Simulation summary

beta-aluminum titanate (#63), +2% uniaxial strain along [001], other dimensions held; r²SCAN; direction-averaged hole mass mh (harmonic mean) 1.095 mₑ; strain energy 3.443 meV per atom; uniaxial stress (tension positive) 5.722 GPa
LiCdInSe3 (Cm), +1% biaxial strain in the (010) plane; HSE; theoretical direct band gap 1.958 eV; direction-averaged hole mass mh (harmonic mean) 0.460 mₑ; strain energy 1.116 meV per atom; mean in-plane stress σ∥ (positive = tensile) 0.654 GPa
Cu3Ir4 (I4/mmm); LDA (VWN); theoretical energy gap 0.00 eV
LaPd3Ge (#74); rev-vdW-DF2; theoretical energy gap 0.00 eV
Ga3Al2AsNP3 (#20); HSE; theoretical energy gap 1.91 eV
CdAc2O4 (#139); GGA-PBEsol; mass density 9.051 g/cm³; average distance from each atom to its closest neighbor 2.223 angstrom; a-axis lattice constant 4.225 angstrom; c-axis length 12.96 angstrom; average nearest-neighbor distance at the 4-coordinate Cd site 2.112 angstrom
Ti2Cu3 (#63); MACE-MPA-0 (machine-learned potential); cell volume per atom 14.0 Å^3/atom; vs experimental value: Ti2Cu3 (I4/mmm): volume = 13.77 Å³/atom (diffraction)
C14H26PdO6 (#2); r²SCAN (remark: doubtful); CBM effective mass 5.56 mₑ
Ti2Pt2InSb (I-42d), +2.4% biaxial strain in the (001) plane; LAK; theoretical direct band gap 0.981 eV
ordered CdS0.2Se0.2Te0.6 (#160); Stillinger-Weber (force field); minimum optical phonon frequency ω_min at the Γ point (imaginary modes negative) 33.35 cm-1
CrNi2Al (Fm-3m); PET-OMat-S (machine-learned potential) (remark: doubtful: the cell is unstable against strain in DFT); VRH shear modulus G 41.18 GPa; polycrystalline Young's modulus (Hill) 113.3 GPa; elastic stiffness c11 157.9 GPa; elastic stiffness c12 150.0 GPa; elastic stiffness c44 118.9 GPa; Poisson's ratio (Hill) 0.376
HfSn2SSe5 (#156), +1.5% uniaxial strain along [1-100], other dimensions held; HSE06+D3; CBM effective mass 0.41 mₑ
CrRuPd6 (#123); r²SCAN; near-Fermi-level density of states (DOS, window half-width ≈ 0.2 eV) 1.082 states/eV per atom; spin polarisation in the vicinity of the Fermi level 26.41 %; maximum local spin moment 3.494 μ_B
Li2AgF3 (P-3m1), at 6 GPa; r²SCAN; lowest photon energy hν with α ≥ 10 μm⁻¹ 4.419 eV; reflectance at 589 nm 7.458 %; index of refraction at 589 nm 1.751; absorption index k at 589 nm 0.000; index of refraction at 193 nm 1.656; absorption index k at 193 nm 0.704
CsAuS (#63); GGA-PBEsol; Debye temperature (elastic) 105.2 K
Pt2CuAl4 (R-3m); HSE; near-Fermi-level density of states (DOS, window half-width ≈ 0.2 eV) 0.254 states/eV per atom
Mg3Pd4In2 (#164); LAK; near-Fermi-level density of states (DOS, window half-width ≈ 0.2 eV) 0.336 states/eV per atom
PbAs2O6 (#162), on the lattice of PbV2O6; rMS-RPBEl; theoretical energy gap 2.26 eV
ScNbMnFe (P42/mmc), +3% biaxial strain in the (001) plane; PBEsol+SOC; net magnetization 0.14 μ_B/atom
WCo7 (#225), +1% biaxial strain in the (001) plane; EAM (force field); strain energy 0.352 meV per atom; mean in-plane stress σ∥ (positive = tensile) 0.415 GPa
BaOsFeO6 (#162); r²SCAN; formation enthalpy -1.64 eV/atom
Li2CaGeSe4 (#121); GGA-PBEsol (remark: doubtful); static εr 14.0
Ag5Ga3 (#12); HSE; near-Fermi-level density of states (DOS, window half-width ≈ 0.2 eV) 0.229 states/eV per atom
ordered Ta0.5Nb0.5W (#225); RPA@r2SCAN; formation enthalpy -0.07 eV/atom
RbLiCrO4 (#159); WC (remark: doubtful: it includes the strain energy of another functional's geometry); formation enthalpy -2.07 eV/atom
PdNiPtSi2 (#26), +2.4% biaxial strain in the (100) plane, other dimensions held; SevenNet-0 (machine-learned potential) (remark: doubtful: it relaxed to a cell whose proportions differ from the given one's by over 8%); strain energy 19.09 meV per atom; mean in-plane stress σ∥ (positive = tensile) 9.002 GPa
Co3Ag2Cu2 (#107); LDA (remark: doubtful: it includes the strain energy of another functional's geometry); formation enthalpy 0.30 eV/atom
Ta4TiFe (#12); r²SCAN; cell volume per atom 16.6 Å^3/atom
lutetium oxide (#63); HSE; theoretical energy gap 4.11 eV; vs experimental value: Lu2O3 (cubic, Ia-3): band gap = 5.8 eV
Zr2PdSi2 (#71); r²SCAN; cell volume per atom 17.0 Å^3/atom
RuAl2 (#63); HSE; formation enthalpy -0.79 eV/atom
C4H10O (#1), at 6 GPa; rVV10 (remark: without LO-TO splitting); highest Γ-point phonon frequency 3133 cm-1